Computed values

InAl4P3As2 in Imm2 was studied in r²SCAN+D4, where its volume equals 22.2 Å³/atom.
KAg$_3$ZrSe$_4$ in P-43m, No. 215 was studied in AM05, where its volume equals 29.5 Å³/atom.
SiSSe in Ima2, No. 46 (P = 4 GPa) was studied in HSE06+D3, where its volume equals 22.5 Å³/atom.
Within optB88-vdW, ordered Cd$_{0.4}$Hg$_{0.6}$Te in R3m, No. 160 ((0001)-plane biaxial strain: -2%) is found to have a volume of 36.2 Å³/atom.
Within rev-vdW-DF2, SbNO in Cc (-0.5% biaxial strain in the (001) plane) is found to have a volume of 19.6 Å³/atom.
Within HSE06, Sc$_3$ZnS in Pm-3m, No. 221 is found to have a volume of 21.7 Å³/atom.
ordered LiBa$_{0.5}$Ca$_{0.5}$Sb in P-3m1, No. 164 was studied in PBEsol, where its volume equals 27.1 Å³/atom.
NbTaAl6 in C2/m was studied in PBEsol, where its volume equals 15.6 Å³/atom.
SrGa$_2$S$_2$Se$_2$ in Cccm, No. 66 was studied in optB88-vdW, where its volume equals 25.9 Å³/atom.
Within r2SCAN, La$_3$Pt$_6$CuAu$_2$ in C2/m, No. 12 is found to have a volume of 19.2 Å³/atom.
Within r²SCAN-L, Sn$_6$O in P-31m, No. 162 is found to have a volume of 24.6 Å³/atom.
In the lab, unstrained As2Se3 (P21/c) shows a volume of 25.62 Å³/atom (diffraction). Within r²SCAN+D3(BJ), α-arsenic(III) selenide (uniaxially strained by -3% along [001]) is found to have a volume of 26.1 Å³/atom.
Within r²SCANh, BeHg$_3$S$_4$ in I-42m, No. 121 is found to have a volume of 22.3 Å³/atom.
Within r2SCAN, Zr$_2$RhNiCu$_2$Al$_2$ in P-4m2, No. 115 is found to have a volume of 14.9 Å³/atom.
Within r2SCAN, IrAg$_2$CuAl$_4$ in P3m1, No. 156 (uniaxially strained by -0.8% along [11-20]) is found to have a volume of 15.7 Å³/atom.
Within SevenNet-0 (machine-learned potential), Pb$_2$CdSe$_3$ in C2/m, No. 12 is found to have a volume of 27.9 Å³/atom.
Within PET-OMAD-S (machine-learned potential), ordered Cd$_{0.25}$Zn$_{0.75}$Se$_{0.25}$Te$_{0.75}$ in R3m, No. 160 is found to have a volume of 28.0 Å³/atom.
Within PBEsol, Au$_3$AsS$_4$ in Pmn2$_1$, No. 31 is found to have a volume of 23.9 Å³/atom.
Al$_4$GeO$_8$ in C2/m, No. 12 was studied in rigid-ion Morse (force field), where its volume equals 9.6 Å³/atom.
Within PET-OMat-S (machine-learned potential), Pb2Zn2STe3 in Pm is found to have a volume of 31.0 Å³/atom.
Cd$_5$HgSe$_4$Te$_2$ in P3m1, No. 156 (uniaxially strained by +3% along [11-20]) was studied in rev-vdW-DF2, where its volume equals 32.3 Å³/atom.
Within r2SCAN, Zr6Cr3Ir2Pt in Cmmm is found to have a volume of 17.7 Å³/atom.
Ba4AsI5 in C2/m was studied in PET-OMat-S (machine-learned potential), where its volume equals 51.1 Å³/atom.
Within PET-MAD-S 1.6 (machine-learned potential), W$_2$CuPd$_3$ in Pmm2, No. 25 is found to have a volume of 14.5 Å³/atom.